DFT results

Ta$_2$GaAl (space group Pmmm, #47)
functional: PW91
computed band gap: 0.0 eV

MnFePtCo5 (space group Pmmm), -3.6% uniaxial strain along [001]
functional: GGA-PBEsol
computed band gap: 0.0 eV

rhombohedral GeTe, 4 GPa
functional: optB88-vdW
computed band gap: 0.4 eV
lab value: GeTe (R3m) at ambient pressure: optical gap 0.5 eV

VNbCN (space group Pmm2)
functional: r2SCAN+rVV10
computed band gap: 0.0 eV

SnCdO2 (space group P4mm), on the lattice of SnZnO2
functional: HSE06@PBE
computed band gap: 0.9 eV

fluorite TiO$_2$
functional: PBEsol0
computed band gap: 3.3 eV
lab value: TiO2 (anatase, I41/amd): band gap 3.27 eV (powder, UV-Vis diffuse reflectance)

PbCaZrHfO$_6$ (space group F-43m, #216)
functional: LDA
computed band gap: 2.9 eV

InS (space group P6$_3$/mmc, #194)
functional: HSE
computed band gap: 1.5 eV
lab value: InS (orthorhombic, Pnnm): band gap 1.9 eV

Pd$_3$Cd$_3$Bi$_2$ (space group Pm, #6)
functional: WC
computed band gap: 0.0 eV

c-BN, -2% biaxial strain parallel to (001)
functional: GW (G0W0 from LDA)
computed band gap: 6.1 eV
lab value: unstrained BN (zincblende, F-43m): band gap 6.4 eV (300 K, indirect)

HfZrO4 (space group P-4m2), +1% uniaxial strain along [110]
functional: GGA-PBE
computed band gap: 4.2 eV

MgZnAl$_4$S$_8$ (space group F-43m, #216), using the MgZnAl$_4$Se$_8$ cell parameters
functional: HSE06@PBE
computed band gap: 2.9 eV